Simulation summary

HSE06@PBE predicts that LaLuAl2O6 [P4/mmm] (at 1.5 GPa) has a calculated electronic band gap of 4.91 eV. PBE0@PBE predicts that berlinite (aluminum orthophosphate) has a calculated electronic band gap of 8.61 eV. When AlPO4 (phase not stated) is measured, the optical gap is 8.1 eV. r²SCANh gives Cd5S2Se2Te [I-4m2] (under biaxial strain of +0.75% in the (100) plane) a calculated electronic band gap of 1.40 eV. PBEsol predicts that GaPO4 [I-4] (on the lattice of AlPO4) has a calculated electronic band gap of 4.77 eV. Experiment gives unstrained GaPO4 (P3121) a band gap of 7.1 eV. PBEsol gives Cr2VAs2I2 [C2/m] (+1.6% [001] uniaxial strain) a calculated electronic band gap of 0.00 eV. WC predicts that Rh2Cu [I4/mcm] (under biaxial strain of +0.5% in the (100) plane) has a calculated electronic band gap of 0.00 eV. optB88-vdW predicts that HgZn3S3Se [P3m1] (+2% [1-100] uniaxial strain) has a calculated electronic band gap of 0.95 eV. AM05 predicts that MnRh2Ge [Fm-3m] (constrained to the MnCo2Ge lattice) has a calculated electronic band gap of 0.00 eV. RPBE+SOC gives RhIrO4 [Cmmm] a calculated electronic band gap of 0.00 eV. r2SCAN gives tetragonal strontium disilicide (-1.2% [001] uniaxial strain) a calculated electronic band gap of 0.00 eV. In experiments on unstrained SrSi2 (P4132), the band gap is 0.04 eV (infrared optical conductivity). GW (G0W0 from PBE) predicts that Li4SrSe2I2 [P4/mmm] ([001], [100] shear strain component = +1.5%) has a calculated electronic band gap of 3.85 eV. HSE06 gives Al3B5N8 [Amm2] (P = 6 GPa) a calculated electronic band gap of 4.03 eV. PBE gives In2MgHfSe4 [P-3m1] a calculated electronic band gap of 0.00 eV. vdW-DF2 predicts that ZrTaNb4N6 [C2/m] has a calculated electronic band gap of 0.00 eV. LDA gives AlB2N3 [C2/m] (at 1 GPa) a calculated electronic band gap of 2.69 eV. PBEsol predicts that MnFePt3Ni3 [P-4m2] has a calculated electronic band gap of 0.00 eV.